Simulation summary

compound & space group & system & measured & method & result \\
\hline
ScTi$_2$N$_3$ (scandium titanium nitride) & C2/m, No. 12 & element: Ti & - & r²SCAN, harmonic & lowest optical phonon frequency ω$_{opt}$(Γ) in r2SCAN (< 0 if imaginary) 149 cm^-1; maximum Γ-point phonon frequency ω$_{max}$ (r²SCAN, no non-analytic term correction) 637 cm^-1; lowest phonon frequency at cell-doubling wave vectors from r2SCAN (negative values denote imaginary modes) 121 cm^-1; frequency of the leading phonon instability in r²SCAN (negative, 0 if no mode is unstable) 0 cm^-1; max. phonon freq. (r2SCAN) 637 cm^-1; mean phonon wavenumber at the r²SCAN level 396 cm^-1 \\
NbMnGe (niobium manganese germanide) & P$\bar{6}$2m, No. 189 & - & - & r²SCAN, harmonic & lowest optical phonon frequency ω$_{opt}$(Γ) in r2SCAN (< 0 if imaginary) 108 cm^-1; maximum Γ-point phonon frequency ω$_{max}$ (r²SCAN, no non-analytic term correction) 300 cm^-1; lowest phonon frequency at cell-doubling wave vectors from r2SCAN (negative values denote imaginary modes) 75 cm^-1; frequency of the leading phonon instability in r²SCAN (negative, 0 if no mode is unstable) 0 cm^-1; max. phonon freq. (r2SCAN) 331 cm^-1; mean phonon wavenumber at the r²SCAN level 194 cm^-1 \\
Ba16O15Te & Im-3m & - & - & r²SCAN, harmonic & lowest optical phonon frequency ω$_{opt}$(Γ) in r2SCAN (< 0 if imaginary) -62 cm^-1; maximum Γ-point phonon frequency ω$_{max}$ (r²SCAN, no non-analytic term correction) 392 cm^-1; lowest phonon frequency at cell-doubling wave vectors from r2SCAN (negative values denote imaginary modes) -35 cm^-1; frequency of the leading phonon instability in r²SCAN (negative, 0 if no mode is unstable) -62 cm^-1; max. phonon freq. (r2SCAN) 439 cm^-1 \\
Ba3Sr4O7 & R-3m & - & - & r²SCAN+rVV10, harmonic & lowest optical phonon frequency ω$_{opt}$(Γ) in r2SCAN (< 0 if imaginary) 41 cm^-1; maximum Γ-point phonon frequency ω$_{max}$ (r²SCAN, no non-analytic term correction) 445 cm^-1; lowest phonon frequency at cell-doubling wave vectors from r2SCAN (negative values denote imaginary modes) 23 cm^-1; frequency of the leading phonon instability in r²SCAN (negative, 0 if no mode is unstable) 0 cm^-1; max. phonon freq. (r2SCAN) 450 cm^-1; mean phonon wavenumber at the r²SCAN level 198 cm^-1 \\
TiNb2N & P4/nmm & - & - & r²SCAN, harmonic & lowest optical phonon frequency ω$_{opt}$(Γ) in r2SCAN (< 0 if imaginary) 82 cm^-1; maximum Γ-point phonon frequency ω$_{max}$ (r²SCAN, no non-analytic term correction) 615 cm^-1; lowest phonon frequency at cell-doubling wave vectors from r2SCAN (negative values denote imaginary modes) 31 cm^-1; frequency of the leading phonon instability in r²SCAN (negative, 0 if no mode is unstable) -25 cm^-1; max. phonon freq. (r2SCAN) 615 cm^-1 \\
TiMoN$_2$ (titanium molybdenum nitride) & P6$_3$/mmc, No. 194 & - & - & r²SCAN, harmonic & lowest optical phonon frequency ω$_{opt}$(Γ) in r2SCAN (< 0 if imaginary) 108 cm^-1; maximum Γ-point phonon frequency ω$_{max}$ (r²SCAN, no non-analytic term correction) 566 cm^-1; lowest phonon frequency at cell-doubling wave vectors from r2SCAN (negative values denote imaginary modes) 65 cm^-1; frequency of the leading phonon instability in r²SCAN (negative, 0 if no mode is unstable) 0 cm^-1; max. phonon freq. (r2SCAN) 566 cm^-1; mean phonon wavenumber at the r²SCAN level 320 cm^-1 \\
Ba$_2$Pd$_3$In$_5$ intermetallic & Ibam, No. 72 & - & - & r²SCAN, harmonic & lowest optical phonon frequency ω$_{opt}$(Γ) in r2SCAN (< 0 if imaginary) 14 cm^-1; maximum Γ-point phonon frequency ω$_{max}$ (r²SCAN, no non-analytic term correction) 170 cm^-1; lowest phonon frequency at cell-doubling wave vectors from r2SCAN (negative values denote imaginary modes) -16 cm^-1; frequency of the leading phonon instability in r²SCAN (negative, 0 if no mode is unstable) -16 cm^-1; max. phonon freq. (r2SCAN) 171 cm^-1 \\
BaRh$_2$In$_5$ intermetallic & Immm, No. 71 & - & - & r²SCAN, harmonic & lowest optical phonon frequency ω$_{opt}$(Γ) in r2SCAN (< 0 if imaginary) 41 cm^-1; maximum Γ-point phonon frequency ω$_{max}$ (r²SCAN, no non-analytic term correction) 240 cm^-1; lowest phonon frequency at cell-doubling wave vectors from r2SCAN (negative values denote imaginary modes) 34 cm^-1; frequency of the leading phonon instability in r²SCAN (negative, 0 if no mode is unstable) 0 cm^-1; max. phonon freq. (r2SCAN) 243 cm^-1; mean phonon wavenumber at the r²SCAN level 110 cm^-1 \\
Ba4Nb2O9 & P321 & - & - & r²SCAN, harmonic & lowest optical phonon frequency ω$_{opt}$(Γ) in r2SCAN (< 0 if imaginary) 53 cm^-1; maximum Γ-point phonon frequency ω$_{max}$ (r²SCAN, no non-analytic term correction) 788 cm^-1; lowest phonon frequency at cell-doubling wave vectors from r2SCAN (negative values denote imaginary modes) 37 cm^-1; frequency of the leading phonon instability in r²SCAN (negative, 0 if no mode is unstable) 0 cm^-1; max. phonon freq. (r2SCAN) 794 cm^-1; mean phonon wavenumber at the r²SCAN level 286 cm^-1 \\
Hf$_2$Ti$_3$Si$_4$ (hafnium titanium silicide) & P2$_1$/c, No. 14 & - & - & r²SCAN, harmonic & lowest optical phonon frequency ω$_{opt}$(Γ) in r2SCAN (< 0 if imaginary) 111 cm^-1; maximum Γ-point phonon frequency ω$_{max}$ (r²SCAN, no non-analytic term correction) 461 cm^-1; lowest phonon frequency at cell-doubling wave vectors from r2SCAN (negative values denote imaginary modes) 84 cm^-1; frequency of the leading phonon instability in r²SCAN (negative, 0 if no mode is unstable) 0 cm^-1; max. phonon freq. (r2SCAN) 461 cm^-1; mean phonon wavenumber at the r²SCAN level 262 cm^-1 \\
chalcopyrite MgSiN2 & I-42d & - & MgSiN2 (wurtzite-derived orthorhombic, Pna21): highest zone-centre phonon = 1026 cm⁻¹ (powder, Raman) & r²SCAN, harmonic & lowest optical phonon frequency ω$_{opt}$(Γ) in r2SCAN (< 0 if imaginary) 302 cm^-1; maximum Γ-point phonon frequency ω$_{max}$ (r²SCAN, no non-analytic term correction) 887 cm^-1; lowest phonon frequency at cell-doubling wave vectors from r2SCAN (negative values denote imaginary modes) 176 cm^-1; frequency of the leading phonon instability in r²SCAN (negative, 0 if no mode is unstable) 0 cm^-1; max. phonon freq. (r2SCAN) 1014 cm^-1; mean phonon wavenumber at the r²SCAN level 530 cm^-1 \\
Sc$_3$IrSi$_3$ (scandium iridium silicide) & Pnma, No. 62 & - & - & r²SCAN, harmonic & lowest optical phonon frequency ω$_{opt}$(Γ) in r2SCAN (< 0 if imaginary) 77 cm^-1; maximum Γ-point phonon frequency ω$_{max}$ (r²SCAN, no non-analytic term correction) 427 cm^-1; lowest phonon frequency at cell-doubling wave vectors from r2SCAN (negative values denote imaginary modes) 52 cm^-1; frequency of the leading phonon instability in r²SCAN (negative, 0 if no mode is unstable) 0 cm^-1; max. phonon freq. (r2SCAN) 427 cm^-1; mean phonon wavenumber at the r²SCAN level 246 cm^-1 \\
ErTiGe & P4/nmm & - & - & r²SCAN, harmonic & lowest optical phonon frequency ω$_{opt}$(Γ) in r2SCAN (< 0 if imaginary) 89 cm^-1; maximum Γ-point phonon frequency ω$_{max}$ (r²SCAN, no non-analytic term correction) 260 cm^-1; lowest phonon frequency at cell-doubling wave vectors from r2SCAN (negative values denote imaginary modes) 54 cm^-1; frequency of the leading phonon instability in r²SCAN (negative, 0 if no mode is unstable) 0 cm^-1; max. phonon freq. (r2SCAN) 264 cm^-1; mean phonon wavenumber at the r²SCAN level 159 cm^-1 \\
polar orthorhombic zirconium(IV) oxide & - & - & ZrO2 (monoclinic, P21/c): highest zone-centre phonon = 757 cm⁻¹ (highest Raman-active mode, Raman spectroscopy) & r²SCAN, harmonic & lowest optical phonon frequency ω$_{opt}$(Γ) in r2SCAN (< 0 if imaginary) 121 cm^-1; maximum Γ-point phonon frequency ω$_{max}$ (r²SCAN, no non-analytic term correction) 724 cm^-1; lowest phonon frequency at cell-doubling wave vectors from r2SCAN (negative values denote imaginary modes) 97 cm^-1; frequency of the leading phonon instability in r²SCAN (negative, 0 if no mode is unstable) 0 cm^-1; max. phonon freq. (r2SCAN) 792 cm^-1; mean phonon wavenumber at the r²SCAN level 373 cm^-1 \\
Gd$_3$AlO$_6$ (gadolinium aluminum oxide) & Cmc2$_1$, No. 36 & - & - & harmonic phonons (r²SCAN, with PBEsol's Born charges) & lowest optical phonon frequency ω$_{opt}$(Γ) in r2SCAN (< 0 if imaginary) 73 cm^-1; maximum Γ-point phonon frequency ω$_{max}$ (r²SCAN, no non-analytic term correction) 744 cm^-1; lowest phonon frequency at cell-doubling wave vectors from r2SCAN (negative values denote imaginary modes) 59 cm^-1; frequency of the leading phonon instability in r²SCAN (negative, 0 if no mode is unstable) 0 cm^-1; max. phonon freq. (r2SCAN) 775 cm^-1; mean phonon wavenumber at the r²SCAN level 341 cm^-1 \\
Ti$_4$GaN$_2$ (titanium gallium nitride) & P6$_3$/mmc, No. 194 & - & - & r²SCAN, harmonic & lowest optical phonon frequency ω$_{opt}$(Γ) in r2SCAN (< 0 if imaginary) 15 cm^-1; maximum Γ-point phonon frequency ω$_{max}$ (r²SCAN, no non-analytic term correction) 587 cm^-1; lowest phonon frequency at cell-doubling wave vectors from r2SCAN (negative values denote imaginary modes) 9 cm^-1; frequency of the leading phonon instability in r²SCAN (negative, 0 if no mode is unstable) 0 cm^-1; max. phonon freq. (r2SCAN) 603 cm^-1; mean phonon wavenumber at the r²SCAN level 327 cm^-1 \\
AgHg$_2$BSe$_4$ & I$\bar{4}$, No. 82 & - & - & r²SCAN+rVV10, harmonic & lowest optical phonon frequency ω$_{opt}$(Γ) in r2SCAN (< 0 if imaginary) 6 cm^-1; maximum Γ-point phonon frequency ω$_{max}$ (r²SCAN, no non-analytic term correction) 542 cm^-1; lowest phonon frequency at cell-doubling wave vectors from r2SCAN (negative values denote imaginary modes) 11 cm^-1; frequency of the leading phonon instability in r²SCAN (negative, 0 if no mode is unstable) 0 cm^-1; max. phonon freq. (r2SCAN) 561 cm^-1; mean phonon wavenumber at the r²SCAN level 167 cm^-1 \\
La2MnSb4 & P-4m2 & - & - & r²SCAN, harmonic & lowest optical phonon frequency ω$_{opt}$(Γ) in r2SCAN (< 0 if imaginary) 57 cm^-1; maximum Γ-point phonon frequency ω$_{max}$ (r²SCAN, no non-analytic term correction) 205 cm^-1; lowest phonon frequency at cell-doubling wave vectors from r2SCAN (negative values denote imaginary modes) 32 cm^-1; frequency of the leading phonon instability in r²SCAN (negative, 0 if no mode is unstable) 0 cm^-1; max. phonon freq. (r2SCAN) 215 cm^-1; mean phonon wavenumber at the r²SCAN level 110 cm^-1 \\
lithium zirconium nitride & P$\bar{3}$m1, No. 164 & element: N & - & r²SCAN, harmonic & lowest optical phonon frequency ω$_{opt}$(Γ) in r2SCAN (< 0 if imaginary) 200 cm^-1; maximum Γ-point phonon frequency ω$_{max}$ (r²SCAN, no non-analytic term correction) 639 cm^-1; lowest phonon frequency at cell-doubling wave vectors from r2SCAN (negative values denote imaginary modes) 89 cm^-1; frequency of the leading phonon instability in r²SCAN (negative, 0 if no mode is unstable) 0 cm^-1; max. phonon freq. (r2SCAN) 702 cm^-1; mean phonon wavenumber at the r²SCAN level 416 cm^-1 \\
filled skutterudite Co$_4$SnSb$_{12}$ & - & - & - & r²SCAN, harmonic & lowest optical phonon frequency ω$_{opt}$(Γ) in r2SCAN (< 0 if imaginary) 34 cm^-1; maximum Γ-point phonon frequency ω$_{max}$ (r²SCAN, no non-analytic term correction) 251 cm^-1; lowest phonon frequency at cell-doubling wave vectors from r2SCAN (negative values denote imaginary modes) -36 cm^-1; frequency of the leading phonon instability in r²SCAN (negative, 0 if no mode is unstable) -36 cm^-1; max. phonon freq. (r2SCAN) 252 cm^-1 \\
Sc$_4$PS$_2$ & Cmcm, No. 63 & - & - & r²SCAN+rVV10, harmonic & lowest optical phonon frequency ω$_{opt}$(Γ) in r2SCAN (< 0 if imaginary) -104 cm^-1; maximum Γ-point phonon frequency ω$_{max}$ (r²SCAN, no non-analytic term correction) 406 cm^-1; lowest phonon frequency at cell-doubling wave vectors from r2SCAN (negative values denote imaginary modes) -109 cm^-1; frequency of the leading phonon instability in r²SCAN (negative, 0 if no mode is unstable) -109 cm^-1; max. phonon freq. (r2SCAN) 408 cm^-1 \\
La$_6$CoIn$_2$ intermetallic & C2/m, No. 12 & - & - & r²SCAN, harmonic & lowest optical phonon frequency ω$_{opt}$(Γ) in r2SCAN (< 0 if imaginary) -37 cm^-1; maximum Γ-point phonon frequency ω$_{max}$ (r²SCAN, no non-analytic term correction) 159 cm^-1; lowest phonon frequency at cell-doubling wave vectors from r2SCAN (negative values denote imaginary modes) 24 cm^-1; frequency of the leading phonon instability in r²SCAN (negative, 0 if no mode is unstable) -37 cm^-1; max. phonon freq. (r2SCAN) 163 cm^-1 \\
In$_2$TeSe$_4$ & I4/m, No. 87 & - & - & r²SCAN, harmonic & lowest optical phonon frequency ω$_{opt}$(Γ) in r2SCAN (< 0 if imaginary) 53 cm^-1; maximum Γ-point phonon frequency ω$_{max}$ (r²SCAN, no non-analytic term correction) 240 cm^-1; lowest phonon frequency at cell-doubling wave vectors from r2SCAN (negative values denote imaginary modes) 31 cm^-1; frequency of the leading phonon instability in r²SCAN (negative, 0 if no mode is unstable) 0 cm^-1; max. phonon freq. (r2SCAN) 242 cm^-1; mean phonon wavenumber at the r²SCAN level 124 cm^-1 \\
C15 yttrium dialuminide & - & - & - & r²SCAN, harmonic & lowest optical phonon frequency ω$_{opt}$(Γ) in r2SCAN (< 0 if imaginary) 163 cm^-1; maximum Γ-point phonon frequency ω$_{max}$ (r²SCAN, no non-analytic term correction) 391 cm^-1; lowest phonon frequency at cell-doubling wave vectors from r2SCAN (negative values denote imaginary modes) 114 cm^-1; frequency of the leading phonon instability in r²SCAN (negative, 0 if no mode is unstable) 0 cm^-1; max. phonon freq. (r2SCAN) 391 cm^-1; mean phonon wavenumber at the r²SCAN level 209 cm^-1 \\
CsIrO$_4$ (cesium iridium oxide) & I4$_1$/a, No. 88 & - & - & harmonic phonons (r²SCAN, with PBEsol+U's Born charges) & lowest optical phonon frequency ω$_{opt}$(Γ) in r2SCAN (< 0 if imaginary) 27 cm^-1; maximum Γ-point phonon frequency ω$_{max}$ (r²SCAN, no non-analytic term correction) 901 cm^-1; lowest phonon frequency at cell-doubling wave vectors from r2SCAN (negative values denote imaginary modes) 11 cm^-1; frequency of the leading phonon instability in r²SCAN (negative, 0 if no mode is unstable) 0 cm^-1; max. phonon freq. (r2SCAN) 901 cm^-1; mean phonon wavenumber at the r²SCAN level 278 cm^-1 \\
ordered Hf$_{0.5}$Zr$_{1.5}$C & R$\bar{3}$m, No. 166 & - & - & r²SCAN, harmonic & lowest optical phonon frequency ω$_{opt}$(Γ) in r2SCAN (< 0 if imaginary) 134 cm^-1; maximum Γ-point phonon frequency ω$_{max}$ (r²SCAN, no non-analytic term correction) 627 cm^-1; lowest phonon frequency at cell-doubling wave vectors from r2SCAN (negative values denote imaginary modes) 67 cm^-1; frequency of the leading phonon instability in r²SCAN (negative, 0 if no mode is unstable) 0 cm^-1; max. phonon freq. (r2SCAN) 628 cm^-1; mean phonon wavenumber at the r²SCAN level 300 cm^-1 \\
δ-tantalum(III) nitride & - & - & - & r²SCAN, harmonic & lowest optical phonon frequency ω$_{opt}$(Γ) in r2SCAN (< 0 if imaginary) 395 cm^-1; maximum Γ-point phonon frequency ω$_{max}$ (r²SCAN, no non-analytic term correction) 395 cm^-1; lowest phonon frequency at cell-doubling wave vectors from r2SCAN (negative values denote imaginary modes) -313 cm^-1; frequency of the leading phonon instability in r²SCAN (negative, 0 if no mode is unstable) -313 cm^-1; max. phonon freq. (r2SCAN) 597 cm^-1 \\
BiSc$_3$(BO$_3$)$_4$ & R32, No. 155 & - & - & r²SCAN+rVV10, harmonic & lowest optical phonon frequency ω$_{opt}$(Γ) in r2SCAN (< 0 if imaginary) -63 cm^-1; maximum Γ-point phonon frequency ω$_{max}$ (r²SCAN, no non-analytic term correction) 1276 cm^-1; lowest phonon frequency at cell-doubling wave vectors from r2SCAN (negative values denote imaginary modes) 44 cm^-1; frequency of the leading phonon instability in r²SCAN (negative, 0 if no mode is unstable) -63 cm^-1; max. phonon freq. (r2SCAN) 1406 cm^-1 \\
Sc4GeTe3 & Cmmm & - & - & r²SCAN, harmonic & lowest optical phonon frequency ω$_{opt}$(Γ) in r2SCAN (< 0 if imaginary) 70 cm^-1; maximum Γ-point phonon frequency ω$_{max}$ (r²SCAN, no non-analytic term correction) 234 cm^-1; lowest phonon frequency at cell-doubling wave vectors from r2SCAN (negative values denote imaginary modes) 50 cm^-1; frequency of the leading phonon instability in r²SCAN (negative, 0 if no mode is unstable) 0 cm^-1; max. phonon freq. (r2SCAN) 236 cm^-1; mean phonon wavenumber at the r²SCAN level 149 cm^-1 \\
K$_2$Y$_4$Cu$_4$Se$_9$ (potassium yttrium copper selenide) & C2/m, No. 12 & - & - & r²SCAN, harmonic & lowest optical phonon frequency ω$_{opt}$(Γ) in r2SCAN (< 0 if imaginary) 36 cm^-1; maximum Γ-point phonon frequency ω$_{max}$ (r²SCAN, no non-analytic term correction) 224 cm^-1; lowest phonon frequency at cell-doubling wave vectors from r2SCAN (negative values denote imaginary modes) 22 cm^-1; frequency of the leading phonon instability in r²SCAN (negative, 0 if no mode is unstable) 0 cm^-1; max. phonon freq. (r2SCAN) 239 cm^-1; mean phonon wavenumber at the r²SCAN level 130 cm^-1 \\
GaTi$_4$N$_3$ (gallium titanium nitride) & P6$_3$/mmc, No. 194 & - & - & r²SCAN, harmonic & lowest optical phonon frequency ω$_{opt}$(Γ) in r2SCAN (< 0 if imaginary) 69 cm^-1; maximum Γ-point phonon frequency ω$_{max}$ (r²SCAN, no non-analytic term correction) 605 cm^-1; lowest phonon frequency at cell-doubling wave vectors from r2SCAN (negative values denote imaginary modes) 38 cm^-1; frequency of the leading phonon instability in r²SCAN (negative, 0 if no mode is unstable) 0 cm^-1; max. phonon freq. (r2SCAN) 626 cm^-1; mean phonon wavenumber at the r²SCAN level 369 cm^-1 \\
Sc$_2$Ir$_5$SiB$_2$ & P4/mbm, No. 127 & element: Si & - & r²SCAN, harmonic & lowest optical phonon frequency ω$_{opt}$(Γ) in r2SCAN (< 0 if imaginary) 82 cm^-1; maximum Γ-point phonon frequency ω$_{max}$ (r²SCAN, no non-analytic term correction) 569 cm^-1; lowest phonon frequency at cell-doubling wave vectors from r2SCAN (negative values denote imaginary modes) 51 cm^-1; frequency of the leading phonon instability in r²SCAN (negative, 0 if no mode is unstable) 0 cm^-1; max. phonon freq. (r2SCAN) 690 cm^-1; mean phonon wavenumber at the r²SCAN level 242 cm^-1 \\